First-principles data

Task: estimate the r²SCAN result for monoclinic Pb<sub>2</sub>Zn(BO<sub>3</sub>)<sub>2</sub> [C2/m].
Answer: energy of formation -1.93 eV per atom

Task: estimate the r²SCAN result for the (111) surface plane of pyrochlore In<sub>2</sub>Ru<sub>2</sub>O<sub>7</sub> (remark: may be polar).
Answer: surface energy 1.27 J/m²

Q: What does HSE06 give for CdGa4Sb4S [R3m]?
A: The calculated least direct gap is 0.76 eV and the calculated band gap with spin-orbit coupling is 0.52 eV.

Task: estimate the r2SCAN+U result for monoclinic CdMn<sub>15</sub>O<sub>4</sub>F<sub>24</sub> [Cm].
Answer: shear modulus 39 GPa and Young's modulus 106 GPa

Q: What does G0W0 from r2SCAN (with r2SCAN's spin-orbit coupling added) give for Ruddlesden-Popper Sr2TiO4 [I4/mmm]?
A: The calculated least direct gap by G0W0 with spin-orbit coupling is 4.29 eV and the calculated excess of the least direct gap over the band gap by G0W0 with spin-orbit coupling is 0.28 eV.

Q: What does PBEsol give for the (001) surface plane of tetragonal Ti<sub>5</sub>Si<sub>2</sub>Sb [I4/mcm]?
A: The work function is 4.25 eV.

Task: estimate the r2SCAN+rVV10 result for orthorhombic Ca<sub>7</sub>Ga<sub>3</sub>N<sub>2</sub> [Cmmm].
Answer: volume 22.8 Å³ per atom

Task: estimate the derived from a search for surface states (r2SCAN+rVV10) result for orthorhombic BiInTe [Pnma].
Answer: share of the crystal's semilocal gap that the face keeps 100 %

Q: What does r2SCAN+U give for ZnNiGeO4 [Imma]?
A: The net moment is 0.00 μB per atom.

Q: What does r2SCAN+U give for orthorhombic Mo<sub>2</sub>O<sub>5</sub> [Pmmn]?
A: The largest atomic moment is 0.40 μB, the magnetisation is 0.00 T and the lead of parallel spins over the best other order is -121 meV per magnetic atom.

Q: What does PBEsol+U+V (U and V by linear response) give for triclinic SrCaCo(PO<sub>4</sub>)<sub>2</sub> [P-1] (element: Co)?
A: The largest moment of an atom by PBEsol+U+V is 2.57 μB.

Task: estimate the r²SCAN result for RbLiNd2Mo4O16 [C2/c].
Answer: elongation of the equilibrium shape 1.43, flatness of the equilibrium shape 1.3, share of the equilibrium shape on its main form of face 37 %, mean surface energy of the equilibrium shape 0.51 J/m², formation energy of a 5 nm particle -2.550 eV per atom and sphericity of the equilibrium shape 0.876

Q: What does r2SCAN+rVV10 give for rhombohedral K<sub>2</sub>AuZn [R3m]?
A: The bulk modulus is 12 GPa.

Task: estimate the QSGW result for tetragonal ZnIn<sub>2</sub>PbP<sub>4</sub> [I-42m].
Answer: calculated band gap 0.94 eV

Q: What does HSEsol give for monoclinic La<sub>15</sub>Mo<sub>8</sub>SbO<sub>48</sub> [Cm]?
A: The calculated band gap is 3.86 eV.

Task: estimate the HSE06 result for GaAlSbAs [R3m].
Answer: calculated least direct gap 0.22 eV and calculated band gap with spin-orbit coupling 0.00 eV

Q: What does r2SCAN+rVV10 give for keithconnite (Pd<sub>20</sub>Te<sub>7</sub>)?
A: The net moment is 0.00 μB per atom.

Task: estimate the r²SCAN result for Fe3Pd4 [I4/mmm].
Answer: largest atomic moment 3.42 μB, magnetisation 1.28 T, size of the spin polarisation at Fermi level 61 % and lead of parallel spins over the best other order 7 meV per magnetic atom

Q: What does r²SCAN give for G-phase Hf<sub>6</sub>Co<sub>7</sub>Al<sub>16</sub>?
A: The energy of formation is -0.54 eV per atom.

Q: What does r²SCAN give for carbon in an interstitial position (C<sub>i</sub>) in orthorhombic Zr<sub>3</sub>GaO [Cmcm]?
A: The volume that one added C atom takes up is 10.9 Å³ and the change of the cell's net moment with one C atom added is 0.00 μB.

Q: What does r²SCAN give for the (130) surface plane of orthorhombic Co<sub>5</sub>Si [Pmmn]?
A: The work function is 4.97 eV.

Task: estimate the r²SCAN result for the (130) surface plane of monoclinic Cu<sub>7</sub>AuGa<sub>8</sub>O<sub>16</sub> [C2/m].
Answer: surface energy 0.98 J/m²

Q: What does the study of adsorption in BEEF-vdW (on RPBE's structures) give for the (118) surface plane of tetragonal Ni<sub>7</sub>GaAs<sub>2</sub> [I4/mmm]?
A: The spread of the adsorption energy of H over BEEF-vdW's ensemble is 0.09 eV, the spread of the adsorption energy of S over BEEF-vdW's ensemble is 0.17 eV and the spread of the adsorption energy of H less that of S over BEEF-vdW's ensemble is 0.11 eV.

Task: estimate the PBEsol result for rhombohedral Mo<sub>3</sub>Se<sub>4</sub> [R-3].
Answer: volume 20.7 Å³ per atom
Experiment gives it a volume of 21.06 Å³/atom (diffraction).